Simulation summary

Crystal & Symmetry & System & Functional & Remark & Result & experiment \\
\hline
HfSn2S4Se2 & Cm & - & PBEsol0 & - & theoretical band gap 1.74 eV & - \\
La3CuGe3 & Imm2 & -2% biaxial strain in the (001) plane & r²SCAN & - & lowest optical phonon at the zone centre (negative if imaginary) 56.19 cm⁻¹ & - \\
PtCu2 & Fm-3m & on the lattice of PtAl2 & SCAN & - & density of states within about 0.2 eV of the Fermi level 0.447 states/eV per atom; mean Fermi velocity 3.086 10⁵ m/s & - \\
ZrTaSnSe6 & P3m1 & - & rVV10 & without LO-TO splitting & highest zone-center phonon frequency 253 cm-1 & - \\
RbNaZn2Sb2 & P-3m1 & - & PBEsol & - & lowest optical phonon at the zone centre (negative if imaginary) 42.65 cm⁻¹ & - \\
LiLa2AgO2Se2 & P-4m2 & - & WC & - & mean electron effective mass 0.27 m_e & - \\
SnO2 & Pbca & +1% biaxial strain in the (001) plane & HSE06 & - & longest distance from O to its first shell of neighbours 2.470 Å; strain normal to the (001) plane -0.893 % & - \\
InGa3NAs3 & Cm & - & PBEsol & - & longitudinal speed of sound in a polycrystal 4.654 km/s; transverse speed of sound in a polycrystal 2.526 km/s; elastic Debye temperature 305.7 K & - \\
Ag2Au2SnPbO4 & C2 & +1% biaxial strain in the (001) plane & TASK & - & theoretical band gap 1.77 eV & - \\
PbSnO3 & C2/m & - & r2SCAN+rVV10 & - & volume 15.2 Å³/atom & PbSnO3 (Fd-3m): volume = 15.39 Å³/atom (diffraction) \\
TlCdRhCl6 & P312 & -1% biaxial strain in the (10-10) plane & PET-OMAD-S (machine-learned potential) & without LO-TO splitting & highest zone-center phonon frequency 314 cm-1 & - \\
Ba3B2Ti3O12 & P-62m & - & r2SCAN+D3(BJ)-ATM & - & lowest optical phonon at the zone centre (negative if imaginary) -140.7 cm⁻¹; mean electronic relative permittivity 4.591; long-wavelength refractive index (mean over directions) 2.143; birefringence (extraordinary less ordinary index) 0.176 & - \\
Be2CdHgTe4 & I-4 & - & PET-OMat-S+D3(BJ) (machine-learned potential) & - & elastic constant C44 29.83 GPa; Poisson's ratio (Hill average) 0.310; longitudinal speed of sound in a polycrystal 3.522 km/s; transverse speed of sound in a polycrystal 1.849 km/s; elastic Debye temperature 204.2 K & - \\
V4Nb & R-3m & - & PET-MAD-S 1.6 (machine-learned potential) & - & shear modulus (Hill average) 23.49 GPa; Young's modulus (Hill average) 66.69 GPa; elastic constant C11 164.1 GPa; elastic constant C12 119.7 GPa; elastic constant C13 129.3 GPa; elastic constant C33 158.4 GPa & - \\
MgTe & F-43m & - & PBEsol & - & highest zone-centre vibration of the computed cell 279.9 cm⁻¹ & - \\
CdPbF6 & R-3 & -1.5% biaxial strain in the (0001) plane & r²SCAN & - & strain normal to the (0001) plane 1.196 % & - \\